Calculated properties

Task: estimate the PBE+D3(BJ) result for dicalcium nitride (Ca₂N) (R-3m).
Answer: average volume per atom 22.9 A^3/atom
In the lab, it shows a volume of 24.02 Å³/atom (298 K, diffraction).

Q: What does PET-OMAD-S (machine-learned potential) give for PbGe₃ (P3m1)?
A: The heat of formation is 0.20 eV atom⁻¹.